Calculated properties

r²SCAN run on GaInAsSb [P3m1], +1.5% biaxial strain parallel to (0001) finished: volume = 29.4 Å³ per atom
PET-OMAD-S+D3(BJ) (machine-learned potential) run on SbSeI [Pnma], +1.2% biaxial strain in the (100) plane finished: volume = 28.4 Å³ per atom; vs measured: unstrained SbSeI (Pnma): volume = 31.15 Å³/atom (diffraction)
SevenNet-0 (machine-learned potential) run on SbVO4 [I-4m2] (remark: not the ground state) finished: volume = 13.0 Å³ per atom
GGA-PBEsol run on copper zinc tin sulphide [I-4] finished: volume = 19.5 Å³ per atom; vs measured: volume = 20.02 Å³/atom (293 K, diffraction)
SevenNet-0 (machine-learned potential) run on ZrWN2 [P-6m2] finished: volume = 10.9 Å³ per atom
MACE-MPA-0+D3(BJ) (machine-learned potential) run on Cs2HgF4 [I4/mmm], -3% biaxial strain parallel to (001) finished: volume = 22.1 Å³ per atom
PBE+D3(BJ) run on InGaSeTe [R3m], -2.4% biaxial strain parallel to (0001) finished: volume = 28.6 Å³ per atom
WC run on LaNiO3 [Pm-3m], at 3 GPa finished: volume = 10.7 Å³ per atom; vs measured: LaNiO3 (R-3c) at ambient pressure: volume = 11.25 Å³/atom (diffraction)
PBE+D2 run on InBNP [P-6m2] finished: volume = 16.4 Å³ per atom
CHGNet 0.3.0 (machine-learned potential) run on LuPb2NbO6 [P4/mmm] finished: volume = 14.7 Å³ per atom
GGA-PBE run on BaCaYSbO6 [F-43m] finished: volume = 14.8 Å³ per atom
GGA-PBE run on Ba2MgS3 [P-6] finished: volume = 37.5 Å³ per atom
PBE+D3(BJ) run on TiSnSe4 [P3m1], -1% biaxial strain parallel to (0001) finished: volume = 23.2 Å³ per atom
MACE-MPA-0 (machine-learned potential) run on Fe2CoCu [Pmmm] finished: volume = 11.7 Å³ per atom
AM05 run on Ga2CO [P3m1] finished: volume = 12.3 Å³ per atom
rigid-ion Morse (force field) run on Ba3ZrTi2O9 [Amm2], -3% uniaxial strain along [100] (remark: doubtful) finished: volume = 13.3 Å³ per atom
PET-OMat-S+D3(BJ) (machine-learned potential) run on Sn3GeSi2N8 [Pm], -1.5% biaxial strain in the (010) plane finished: volume = 13.4 Å³ per atom
GGA-PBE run on NaLiTa2O6 [R3], -4.5% uniaxial strain along [11-20] finished: volume = 11.4 Å³ per atom
r²SCAN run on W3MoO12 [Amm2], +2.4% [010] uniaxial strain finished: volume = 14.1 Å³ per atom
r²SCAN run on HfMoN2 [P-6m2], +1% biaxial strain parallel to (0001) finished: volume = 10.9 Å³ per atom
GGA-PBE run on diamond cubic elemental silicon finished: volume = 20.4 Å³ per atom; vs measured: volume = 20.02 Å³/atom (300 K, diffraction)
GGA-PBEsol run on orthorhombic perovskite barium metatitanate finished: volume = 12.8 Å³ per atom; vs measured: volume = 12.85 Å³/atom (diffraction)
GGA-PBEsol run on RuCu9Al2 [P-3m1], under 2.5 GPa finished: volume = 11.8 Å³ per atom
SevenNet-0 (machine-learned potential) run on KLaTi2O6 [P4/mmm] finished: volume = 12.2 Å³ per atom